Calculated properties

Calculations on Ti2In2O7 (C2/m) with r2SCAN yield a volume per atom of 13.7 Å³ per atom.
In experiments on Ag2CO3 (P21/m), the volume is 12.57 Å³/atom (diffraction). With r²SCAN+rVV10, we obtain for Ag2CO3 (P21/m) a volume per atom of 12.1 Å³ per atom.
With the study of adsorption in HSE06+D4 (starting from r²SCAN's structures), we obtain for the (110) surface of AgMg2InS4 (Pmn21) (slab: large) an adsorption energy E_ads of CO calculated using HSE06 with the D4 dispersion correction of -0.58 eV.
With r2SCAN, we obtain for Cu2ZnO4 (I41/amd) a computed electronic band gap of 0.64 eV.
With r²SCAN+rVV10, we obtain for Na3TlBr6 (P21/c) an E_form of -1.29 eV atom⁻¹.
Calculations on MoV3O6 (R3) with r²SCAN+U yield an O vacancy formation energy E_vac at the surface of 5.15 eV.
With HSE06, we obtain for AgCuZnGeTe4 (I-4) a computed Eg (direct) of 0.99 eV and a computed fundamental gap including spin–orbit effects of 0.73 eV.
Calculations on Pt2MnSe6 (C2/m) with r²SCAN+rVV10 yield an exfoliation energy (E_exf) of 20.25 meV/Å².
Calculations on Ta3LuO9 (P21/m) with DD-r²SCANH with spin-orbit coupling yield a computed electronic band gap of 5.59 eV.
Calculations on Nd2SiS5 (P21/c) with a calculation of effective masses (r²SCAN on HSE06's structure, without spin-orbit coupling) yield an electron effective mass for density of states calculations of 2.32 m_0, a m*_DOS,h of 2.17 m_0, a mean hole effective mass mh* of 1.74 m_0, a smallest splitting between the lowest and next conduction bands near the conduction band minimum of 0.00 eV, a m*e along the lightest axis of 1.51 m_0 and a maximum directional electron effective mass of 1.92 m_0.
Calculations on ZrPbO4 (P21) with r2SCAN yield an E_form of -2.32 eV atom⁻¹.
With r2SCAN, we obtain for a (211) slab of Pd2LaGe (Pnma) (remark: perhaps lowered by a distortion) a γ_surf of 1.04 J/m².
With r2SCAN, we obtain for the (211) surface of CaPd3O4 (Pm-3n) a H adsorption energy (r2SCAN) of -1.25 eV, an energy of adsorption of CO (r²SCAN meta-GGA) of -1.739 eV and a difference in adsorption energy (H minus CO) at the r2SCAN level of 0.49 eV.
With r2SCAN, we obtain for a neutral missing nitrogen atom (V_N) in TaZrN3 (Ibca) (N-rich regime) an E_f of 3.08 eV.
Calculations on BaLi2As (Pmmn) with r²SCAN+rVV10 yield a B0 of 31 GPa.
With HSE06, we obtain for Mo7Ca8Sr8Ba8TeO48 (F-43m) a computed fundamental gap including spin–orbit effects of 3.52 eV.